1. CuTe2Cl [P21/c]: optB86b-vdW mass density 5.43 g/cm^3, decomposition energy ΔE_d (compound minus competing phases) -25 meV per atom
2. ScGa3N4 [#156]: r2SCAN mass density 5.65 g/cm^3, decomposition energy ΔE_d (compound minus competing phases) 34 meV per atom, cohesive energy 4.96 eV per atom, DOS at the Fermi level 0.06 per eV per atom
3. ZrMo3B2C2 [#38]: derived from the RPA on formation and cohesion (on r2SCAN's orbitals) RPA heat of formation per unit mass 0.902 kJ/g
4. KMnP [P63/mmc], (10-11) surface: r2SCAN surface energy per unit area 0.53 J/m2
5. Mg2InC [P63/mmc]: r2SCAN average volume per atom 18.7 Å^3/atom
6. Gd3RuO6 [#206]: r2SCAN calculated energy band gap 0.56 eV
7. InGa3O6 [#146]: r2SCAN average volume per atom 10.3 Å^3/atom
8. Fe3Ga5O12 [#164]: HSE06 average volume per atom 10.4 Å^3/atom
9. SrCu4O3 [#2]: r2SCAN net spin moment 0.00 μ_B/atom
10. Cu2PO4 [#15]: r2SCAN+rVV10 average volume per atom 11.2 Å^3/atom
11. Sc2TiMn3Si3 [#38]: r2SCAN (remark: the magnetic order is undecided) net spin moment 0.00 μ_B/atom
12. Mg2ZnO3 [#160]: r2SCAN G-modulus 48 GPa, Young's modulus (Y) 129 GPa
13. Cd(OH)Cl (cadmium hydroxide chloride) [#156]: r2SCAN+rVV10 ΔE_f -1.32 eV per atom [lab value: Cd(OH)Cl (P63mc): formation enthalpy -498 kJ/mol (powder, 298 K, observed value from the National Bureau of Standards thermochemical tables)]
14. BaFe4O7 [#15]: r2SCAN+U ΔE_f -1.94 eV per atom
15. Cs3Sb2Br9 (caesium antimony bromide) [#164]: HSEsol ΔE_f -1.28 eV per atom
16. CrF3 [R-3c]: r2SCAN+U average volume per atom 11.6 Å^3/atom
17. Zn2GeS4 [I-4]: G0W0 with the Wannier-Mott model (from r2SCAN) (remark: with the binding by the Wannier-Mott model) calculated optical gap E_opt from G_0W_0 plus the Bethe-Salpeter equation 3.46 eV, lowest direct exciton energy (G0W0+BSE) 3.46 eV
18. LaCo2Cu2Ag [#65]: r2SCAN average volume per atom 16.2 Å^3/atom
19. TiMnSi2 [#55], spin polarization neglected: r2SCAN mass density 5.13 g/cm^3, cohesive energy 4.84 eV per atom, DOS at the Fermi level 0.758 per eV per atom
20. AgCu2AsS4 [#31]: r2SCAN+rVV10 net spin moment 0.00 μ_B/atom
21. Lu2MgWO4N2 [#4]: r2SCANh calculated smallest direct gap 4.18 eV, calculated band-gap energy (incl. SOC) 4.02 eV, mass density 9.47 g/cm^3, decomposition energy ΔE_d (compound minus competing phases) 100 meV per atom
22. NaMgSb [P4/nmm], (001) surface: r2SCAN ionization potential (IP) 3.24 eV
23. AlSiCN [#156]: diffusion Monte Carlo on cohesion (with LDA's fixed nodes, against r2SCAN) DMC correction to the cohesive energy 0.01 eV per atom
24. Zn3MoO6 [C2]: r2SCAN ΔE_f -1.76 eV per atom
25. W2Re10C7 [#194]: r2SCAN mass density 17.92 g/cm^3, decomposition energy ΔE_d (compound minus competing phases) 9 meV per atom, cohesive energy 7.71 eV per atom, DOS at the Fermi level 0.21 per eV per atom
26. Ti8Si [#8]: r2SCAN average volume per atom 16.7 Å^3/atom
27. Mg2Fe2Re2O9 [#165]: r2SCAN calculated energy band gap 0.68 eV
28. Ba3IrO6 [C2/m]: r2SCAN maximum on-site magnetic moment 1.20 μB, magnetization 0.00 T, magnetic energy difference ΔE = E_other − E_FM (lowest-energy other order) -27 meV per magnetic atom
29. AgNbS2 [#194], spin polarization neglected: r2SCAN+rVV10 ΔE_f -0.95 eV per atom
30. MgSn18S41 [#1]: r2SCAN+rVV10 mass density 3.98 g/cm^3, decomposition energy ΔE_d (compound minus competing phases) 54 meV per atom, cohesive energy 3.64 eV per atom
31. NbWCo2 [R3m]: r2SCAN average volume per atom 13.7 Å^3/atom
32. Ni3Pd13Te2 [#12]: r2SCAN decomposition energy ΔE_d (compound minus competing phases) 34 meV per atom, DOS at the Fermi level 0.63 per eV per atom